Simulation summary

According to LDA, GaInAsBi (P3m1, No. 156) (-1% (11-20) biaxial strain) has a lattice constant a of 4.298 Å, a lattice constant c of 7.051 Å, a density of 6.831 g/cm³, a mean distance to the nearest neighbour of 2.542 Å, a shortest distance from In to its first shell of neighbours of 2.617 Å and a longest distance from In to its first shell of neighbours of 2.847 Å.
According to PBE+D3(BJ), PbSnO2 (P4/nmm) (-0.8% biaxial strain in the (001) plane) has a lattice constant a of 3.900 Å, a lattice constant c of 9.919 Å, a density of 7.878 g/cm³, a mean distance to the nearest neighbour of 2.286 Å, a shortest distance from Pb to its first shell of neighbours of 2.310 Å and a longest distance from Pb to its first shell of neighbours of 2.310 Å.
According to HSE06@PBE, ordered Mg0.2Zn0.8O (Cm, No. 8) (-0.5% (100) biaxial strain) has a calculated band gap of 2.9 eV. Measurements on Mg0.2Zn0.8O (wurtzite, P63mc) find a band gap of 3.58 eV (film, 300 K, UV-Vis transmittance and reflectance).
At the r2SCAN level, fcc molybdenum shows a volume of 16 Å³ per atom. Measurements on Mo (Im-3m) find a volume of 15.58 Å³/atom (diffraction).
At the HSE06@PBE level, Zn3S2Se (P3m1, No. 156) (+3% (0001) biaxial strain) shows a calculated band gap of 2.4 eV.
At the TPSS level, Cs2PbO3 (Cmc2_1, No. 36) (external pressure of 4 GPa) shows a mean electron mass of 0.49 electron masses.
According to r2SCAN, Fe2MnNi (P2/m, No. 10) (remark: not the ground state) has a net moment of 2.3 μB per atom.
According to PBEsol, wolframite-type scandium tantalate has a density of 6.946 g/cm³, a mean distance to the nearest neighbour of 1.954 Å, a lattice constant a of 4.797 Å, a lattice constant b of 5.671 Å, a lattice constant c of 5.097 Å and a β of the conventional cell of 91.42 °.
At the PBEsol level, ordered InGa0.5Al0.5O3 (R3, No. 146) (external pressure of 8 GPa) shows a change in volume of -3.757 %.
At the MACE-MPA-0 (machine-learned potential) level, Sr3TiO5 (I4/mcm) shows a shear modulus (Hill average) of 36.84 GPa, a Young's modulus (Hill average) of 94.40 GPa, an elastic constant C11 of 115.1 GPa, an elastic constant C12 of 34.27 GPa, an elastic constant C13 of 53.87 GPa and an elastic constant C33 of 143.1 GPa.
According to PET-OMat-S (machine-learned potential), ordered Cd0.6Hg0.4Se (I-4m2, No. 119) has a volume of 30 Å³ per atom.
According to PBEsol, D022 TaNi3 (I4/mmm, No. 139) has a volume of 12 Å³ per atom. When TaNi3 (I4/mmm) is measured, the volume is 12.26 Å³/atom (diffraction).
According to RPBE, BaRu2P2 (I4/mmm, No. 139) has a volume of 21 Å³ per atom.
At the HSE06+D3(BJ) level, Na4SeSO8 (F222, No. 22) (under uniaxial strain of -1.2% in the [100] direction) shows a calculated smallest direct gap of 5.991 eV.
At the PBEsol level, Pt3S4 (Fd-3m) shows an energy of formation of -0.4 eV per atom.
According to PBEsol, PtCd2Zn (P4/mmm) (+2% uniaxial strain along [001]) has a density of states within about 0.2 eV of the Fermi level of 0.345 states/eV per atom and a mean Fermi velocity of 9.662 10⁵ m/s.
According to PBE, cubic Na3SbSe4 (I-43m) has a lattice constant a of 7.554 Å, a density of 3.903 g/cm³, a mean distance to the nearest neighbour of 2.738 Å, a shortest distance from Sb to its first shell of neighbours of 2.520 Å and a longest distance from Sb to its first shell of neighbours of 2.520 Å. In experiments on Na3SbSe4 (I-43m), a = 7.501 Å (cubic, synchrotron powder XRD).
At the PET-OMat-S (machine-learned potential) level, RuCuAl2 (P4/mmm) shows an energy of formation of -0.5 eV per atom.
According to TPSS, La2LuAlO6 (C2/m) has a hole mass (harmonic mean over directions) of 1.327 m_e.
According to PBEsol, B6PN5 (P31m, No. 157) has a volume of 7 Å³ per atom.
According to PBE, a 2D slab of GeBi2Te4 (-0.8% in-plane uniaxial strain perpendicular to the shortest lattice vector) has a mean electron mass of 0.11 electron masses.
At the rSCAN level, LiAg2BN2 (I4/mmm, No. 139) (remark: doubtful: it includes the strain energy of another functional's geometry) shows an energy of formation of 0.1 eV per atom.
At the RPBE level, ordered PbZr0.5Ti0.5O3 (R3m, No. 160) shows a volume of 14 Å³ per atom.
At the r2SCAN level, cubic Y2O3 (Ia-3) shows a mean electron mass of 0.55 electron masses.